According to MACE-MPA-0+D3(BJ) (machine-learned potential), Na2Bi2SO3 in #44 has a mean atomic volume of 19.3 A^3/atom. According to DFT-LDA, In4AlP2Sb3 in R3m (+2.25% biaxial strain in the (0001) plane) has a mean atomic volume of 29.9 A^3/atom. According to GFN1-xTB (tight binding), tetragonal platinum monosulfide (remark: doubtful: it relaxed to a cell whose proportions differ from the given one's by over 8%) has a mean atomic volume of 18.6 A^3/atom. In experiments on it, the volume is 18.36 Å³/atom (diffraction). At the DFT (PBEsol) level, CaCuO2 in #63 shows a mean atomic volume of 12.3 A^3/atom. According to rigid-ion Morse (force field), Sr2ZrTiO6 in #124 has a mean atomic volume of 13.1 A^3/atom. According to MACE-MPA-0 (machine-learned potential), NbTi3O8 in #12 (under uniaxial strain of +2.4% in the [100] direction) has a mean atomic volume of 11.2 A^3/atom. At the DFT-LDA level, Li2PdAu in #225 shows a mean atomic volume of 12.9 A^3/atom. According to PET-OMAD-S (machine-learned potential), baddeleyite-type hafnium dioxide has a mean atomic volume of 11.3 A^3/atom. Measurements on HfO2 (P21/c) find a volume of 11.53 Å³/atom (diffraction). According to PET-OMat-S (machine-learned potential), Pb3Ge8C in #6 has a mean atomic volume of 25.8 A^3/atom. At the PBE+D3(BJ) level, B2NSb in #35 shows a mean atomic volume of 14.9 A^3/atom. At the DFT (r2SCAN) level, δ-niobium mononitride shows a mean atomic volume of 10.7 A^3/atom. Experiment gives it a volume of 10.52 Å³/atom (diffraction). At the DFT (PBE) level, Mn3Zn9B5 in #189 shows a mean atomic volume of 11.5 A^3/atom. According to EAM (force field), Mo6Cu7 in #166 has a mean atomic volume of 14.0 A^3/atom. At the PET-OMat-S (machine-learned potential) level, CuCo2CrO4 in C2/m (-1% biaxial strain in the (001) plane) shows a mean atomic volume of 10.4 A^3/atom. At the DFT (PBEsol) level, GaB2N2As in P3m1 shows a mean atomic volume of 10.3 A^3/atom. At the PBE+D3(BJ) level, ordered Mg0.5Zn0.5O in #166 shows a mean atomic volume of 9.7 A^3/atom.